Task: estimate the r2SCAN result for AuNi8Sn4Te8 (space group P6_3/mmc, hexagonal).
Answer: mean atomic volume 21.1 A^3/atom

Task: estimate the r²SCAN+rVV10 result for AgInMg2S4 (space group I-42m, tetragonal).
Answer: mean atomic volume 23.3 A^3/atom

Q: What does r²SCAN+rVV10 give for BrCu3FGa2La5Si3 (space group R3m, rhombohedral)?
A: The mean atomic volume is 22.6 A^3/atom.

Task: estimate the r2SCAN result for CN3Ta4 (space group Fdd2, orthorhombic).
Answer: mean atomic volume 10.9 A^3/atom

Task: estimate the r2SCAN result for Bi4S3F6 (space group I-43d).
Answer: mean atomic volume 20.7 A^3/atom

Q: What does r2SCAN give for Ta2NbSb5O16 (space group P-1)?
A: The mean atomic volume is 13.5 A^3/atom.

Q: What does r²SCAN+rVV10 give for Cs3Mo5RuSb3Se3 (space group Amm2, orthorhombic)?
A: The mean atomic volume is 32.9 A^3/atom.

Q: What does r2SCAN give for Ga4In3N8Tl (space group P-4, tetragonal)?
A: The mean atomic volume is 13.5 A^3/atom.

Experimentally, Ba2Ge (Pnma) has a volume of 38.42 Å³/atom (diffraction).
Q: What does r2SCAN give for Ba2Ge (space group Pnma, orthorhombic)?
A: The mean atomic volume is 39.0 A^3/atom.

Task: estimate the r2SCAN result for BaBiNbRu2Zr4 (space group P4/nmm, tetragonal).
Answer: mean atomic volume 23.8 A^3/atom

Task: estimate the r2SCAN result for Mo2Pd (space group C2/m, monoclinic).
Answer: mean atomic volume 15.4 A^3/atom

Task: estimate the r2SCAN result for Al5Ru3Zn (space group Fdd2, orthorhombic).
Answer: mean atomic volume 13.7 A^3/atom